DFT results

Task: estimate the MACE-MPA-0 (machine-learned potential) result for CdCo2P2 [I4/mmm] (-0.75% biaxial strain in the (100) plane).
Answer: ΔE vs. the undeformed cell 0.917 meV per atom and average in-plane stress (tensile positive) -1.505 GPa

In the lab, CaSi2 (layered Zintl phase, R-3m) at ambient pressure shows a highest zone-centre phonon of 415 cm⁻¹ (powder, Raman spectroscopy).
Task: estimate the HISS result for AlB2-type calcium disilicide [P6/mmm] (under 2.5 GPa pressure) (remark: without LO-TO splitting).
Answer: maximum zone-center phonon frequency (no LO-TO splitting) 499 1/cm